First-principles data

Task: estimate the r2SCAN+rVV10 result for In2V2Te5 (P-6m2) (remark: the magnetic order is undecided).
Answer: net magnetization 0.5 μ_B/atom

Task: estimate the r2SCAN result for Sr4HfV3O12 (Im-3m).
Answer: compression modulus 189 GPa

When FeS (P-62c) is measured, the band gap is 0.1 eV (p-type).
Task: estimate the HSE06 result for iron(II) sulfide (P42/mnm, tetragonal).
Answer: calculated smallest direct gap 1.28 eV

Q: What does r2SCAN+rVV10 give for MgAl2SbAsSe4 (P3m1, trigonal)?
A: The mass density is 4.27 g/cm³, the E_hull (compound itself excluded from the hull) is 30 meV per atom and the cohesive energy is 3.75 eV atom⁻¹.

Q: What does r2SCAN+rVV10 give for ZnFeAuSe3 (Pca21, orthorhombic)?
A: The calculated smallest direct gap is 0.87 eV.

Task: estimate the r2SCAN result for In2HfTi2Mo4S14 (P21, monoclinic).
Answer: ΔEf -1.1 eV atom⁻¹

Measurements on Sc2Pt3Si2 (Pbam) find a volume of 15.87 Å³/atom (298 K, diffraction).
Q: What does r2SCAN give for Sc2Pt3Si2 (Pbam, orthorhombic)?
A: The cell volume per atom is 16 Å³/atom.

Task: estimate the r2SCAN result for LaPaB8 (P42/mnm, tetragonal).
Answer: ΔEf -0.6 eV atom⁻¹

Q: What does r2SCAN give for In5Ge3 (I4/mcm, tetragonal)?
A: The net magnetization is 0.0 μ_B/atom.

Task: estimate the r2SCAN+U result for Y2TiVO6 (P21/c).
Answer: shear elastic modulus 91 GPa and E-modulus 235 GPa

Task: estimate the r2SCAN+U result for PrCuO3 (R-3c).
Answer: shear elastic modulus 86 GPa and E-modulus 224 GPa

Q: What does r2SCAN give for LiTiVO4 (Cmcm, orthorhombic)?
A: The ΔEf is -2.8 eV atom⁻¹.